Sb2Se2Te [R-3m], 1 GPa by r2SCAN+D3(BJ) => mean atomic volume 28.0 A^3/atom; vs experiment: Sb2Se2Te (R3m) at ambient pressure: volume 28.79 Å³/atom (diffraction)
CuHgTlTe3 [Cm] by DFT (LDA) => mean atomic volume 31.4 A^3/atom